At the DFT-r2SCAN level, monoclinic K2 Ni2 Np1 Se4 (C2/m, No. 12) shows a volume per atom of 25.0 Å3/atom.

At the r²SCAN+rVV10 level, rhombohedral Ni(ClO$_4$)$_2$ (nickel perchlorate) (R$\bar{3}$, No. 148) shows a volume per atom of 12.3 Å3/atom.

According to r²SCAN+rVV10, monoclinic Br4 Cl2 K2 Np1 (C2/m, No. 12) has a volume per atom of 32.5 Å3/atom.

According to r²SCAN+U+rVV10, tetragonal Cl4 Tl1 V1 (I4$_1$/amd, No. 141) has a volume per atom of 32.8 Å3/atom.

At the DFT-r2SCAN level, HfTa2Nb3 (P4/mmm) shows a volume per atom of 18.7 Å3/atom.

According to DFT-r2SCAN, Tb5Mg24 (I-43m) has a volume per atom of 24.6 Å3/atom.

At the DFT-r2SCAN level, triclinic Ac1 Cu1 O6 Os1 (P1, No. 1) shows a volume per atom of 13.8 Å3/atom.

At the DFT-r2SCAN level, orthorhombic Ag4 Ca1 Si2 (Cmmm, No. 65) shows a volume per atom of 18.6 Å3/atom.

According to DFT-r2SCAN, K3LiIr2O9 (P63/mmc) has a volume per atom of 13.5 Å3/atom.

According to r²SCAN+rVV10, tetragonal Ag3 Ba2 Bi4 Pd1 (P$\bar{4}$m2, No. 115) has a volume per atom of 28.1 Å3/atom.

According to DFT-r2SCAN, tetragonal Ag3 Mg1 Sn4 Sr2 (P$\bar{4}$m2, No. 115) has a volume per atom of 25.9 Å3/atom.

At the r²SCAN+U level, monoclinic Br1 C1 Ce4 Cl2 I2 (C2/m, No. 12) shows a volume per atom of 31.5 Å3/atom.

At the r²SCAN+rVV10 level, monoclinic Cl8 La1 Na1 Pb2 (P2/m, No. 10) shows a volume per atom of 30.5 Å3/atom.

At the DFT-r2SCAN level, tetragonal Cu2 Sn1 Y2 (P4/mbm, No. 127) shows a volume per atom of 21.0 Å3/atom.

At the r²SCAN+U level, trigonal Br6 In1 Na1 Np1 (P$\bar{3}$1c, No. 163) shows a volume per atom of 36.7 Å3/atom.

At the r²SCAN+U level, triclinic B2 Cr1 O6 Sn1 (P$\bar{1}$, No. 2) shows a volume per atom of 10.1 Å3/atom.

According to DFT-r2SCAN, hexagonal Al3 Mg1 (P6$_3$/mmc, No. 194) has a volume per atom of 17.3 Å3/atom.

At the r²SCAN+rVV10 level, orthorhombic Cu1 Li1 Pa1 Te3 (Cmcm, No. 63) shows a volume per atom of 27.9 Å3/atom.

At the r²SCAN+rVV10 level, monoclinic Bi2 Rb3 Sb1 Te6 (C2/m, No. 12) shows a volume per atom of 37.8 Å3/atom.

According to r²SCAN+rVV10, monoclinic Bi8 I3 Pt5 (C2/m, No. 12) has a volume per atom of 28.5 Å3/atom.

According to r²SCAN+rVV10, monoclinic Cu1 F3 O2 (P2/m, No. 10) has a volume per atom of 12.0 Å3/atom.

According to r²SCAN+U, AcCuPuO6 (C2) has a volume per atom of 15.0 Å3/atom.

At the r²SCAN+rVV10 level, orthorhombic Au1 Rb1 S3 Th1 (Cmcm, No. 63) shows a volume per atom of 26.5 Å3/atom.

At the r²SCAN+rVV10 level, rhombohedral Cl1 Cs1 F1 I1 (R3m, No. 160) shows a volume per atom of 31.0 Å3/atom.

According to DFT-r2SCAN, monoclinic Bi1 Pd3 Sb1 (C2/m, No. 12) has a volume per atom of 19.6 Å3/atom.

At the DFT-r2SCAN level, monoclinic C1 Ce2 Co2 Ge2 (C2/m, No. 12) shows a volume per atom of 17.3 Å3/atom.

According to r²SCAN+U, ZnAlVO4 (Imma) has a volume per atom of 10.1 Å3/atom.

According to DFT-r2SCAN, Rb7RhO6 (Ibam) has a volume per atom of 23.0 Å3/atom.

At the DFT-r2SCAN level, orthorhombic As1 Mn2 Pd5 (Pbam, No. 55) shows a volume per atom of 15.0 Å3/atom.

In experiments on Cu3PSe4 (Pmn21), the volume is 20.39 Å³/atom (diffraction). At the DFT-r2SCAN level, cubic Cu$_3$PSe$_4$ (copper selenophosphate) (P$\bar{4}$3m, No. 215) shows a volume per atom of 20.5 Å3/atom.

At the DFT-r2SCAN level, orthorhombic Au1 Ge1 Te1 (Pca2$_1$, No. 29) shows a volume per atom of 23.6 Å3/atom.

According to DFT-r2SCAN, orthorhombic Nb1 Si6 V2 (C222, No. 21) has a volume per atom of 13.2 Å3/atom.